Computed values

Within DFT-r2SCAN, ZrZnAl2 (space group #123) is found to have a shear modulus of 86 GPa and an E-modulus of 205 GPa.

Within DFT-r2SCAN, a (310)-oriented MnFe3Co4 surface (space group #229) is found to have a surface energy γ of 2.9 J/m^2.

Within DFT-HSE06, SrAlSiN3 (space group #4) is found to have a volume of 12 Å^3/atom.

Rb2NbF6 (space group #164) was studied in DFT-r2SCAN, where its magnetization M equals 0.0 μB/atom.

Within r²SCAN+rVV10, Ti7VN8 (space group #225) is found to have a compression modulus of 295 GPa.

Within r²SCAN+rVV10, BiSb3Te3 (space group R-3m) is found to have an elongation of the equilibrium crystal shape of 1, a Wulff shape flatness of 2.76, a relative area of the most exposed facet family in the Wulff construction of 56 %, a mean specific surface energy of the Wulff polyhedron of 0.30 J/m^2, a 5 nm particle formation energy of -0.041 eV/atom and a particle sphericity from the Wulff construction of 0.76.

a (001)-oriented Ba2CoO4 surface (space group #14) was studied in the study of adsorption in HSE06 (starting from r²SCAN's structures), where its ΔE_ads(NH3) at the HSE06 level equals -0.60 eV.

La28IrPd11 (space group Cm) was studied in DFT-r2SCAN (remark: the magnetic order is undecided), where its largest atomic magnetic moment equals 0.07 μB, its saturation magnetization equals 0.00 T, its abs((N_↑ − N_↓)/(N_↑ + N_↓)) at EF equals 1 % and its FM stabilisation energy against the most favourable competing order equals 2 meV per magnetic atom.

Within DFT-r2SCAN, a (10-1)-oriented CuNbTe2 surface (space group #11) is found to have an energy of hydrogen adsorption with the regularized-restored SCAN (r²SCAN) functional of 0.00 eV, a r2SCAN Ead(NH2) of 0.25 eV and an E_ads(H) − E_ads(NH2) (r²SCAN) of -0.25 eV.

Within r²SCAN+U, Sr3MoO6 (space group #148) is found to have a shear modulus of 38 GPa and an E-modulus of 101 GPa.

TbB (space group #166) was studied in r²SCAN+D4, where its density equals 8.26 g cm⁻³, its energy above the lowest-energy combination of other phases equals 37 meV atom⁻¹ and its DOS at EF equals 0.62 per eV per atom.

Sc2AsS (space group #166) was studied in DFT (LDA), where its volume equals 18 Å^3/atom.

Within DFT-r2SCAN, Sr24MnHf3O32 (space group #221) is found to have a density of 5.17 g cm⁻³, an energy above the lowest-energy combination of other phases of 43 meV atom⁻¹ and an energy of cohesion of 5.68 eV/atom.

Within r²SCAN+U, NiGeF6 (space group #148) is found to have a volume of 12 Å^3/atom.

Ho2TeSe2 (space group #71) was studied in r²SCAN+rVV10, where its shear modulus equals 26 GPa and its E-modulus equals 66 GPa.

Within DFT-HSE06, InGaAl2O6 (space group #8) is found to have a calculated electronic band gap of 4.6 eV.

MgPtIn (space group #216) was studied in r²SCAN+rVV10, where its shear modulus equals 25 GPa and its E-modulus equals 68 GPa.

Measurements on CoSiO3 (Pbca) find a volume of 10.62 Å³/atom (diffraction). Within DFT-HSE06, CoSiO3 (space group Pbca) is found to have a volume of 11 Å^3/atom.

Ca18Ga17BSe18S27 (space group #156) was studied in vdW-DF-cx, where its magnetization M equals 0.0 μB/atom.

Within RPBE, the (001) surface of Zr2TcIn (space group P4/mmm) (remark: on the Zr side of (001), with the saddle 1.39 eV below the gas) is found to have a dissociative adsorption barrier of gas-phase N2 (RPBE) of 0.00 eV.

Within DFT-r2SCAN, Ca2ZnAs2 (space group #36) is found to have a volume of 24 Å^3/atom.

Ti15VO24 (space group #1) was studied in r²SCAN+U, where its volume equals 11 Å^3/atom.

Within DFT-r2SCAN, Y3GeO7 (space group C2221) is found to have a heat of formation of -3.1 eV/atom.

ZrSnO4 (space group #13) was studied in DFT-HSE06, where its calculated Eg^dir equals 5.47 eV, its density equals 6.25 g cm⁻³ and its energy above the lowest-energy combination of other phases equals 37 meV atom⁻¹.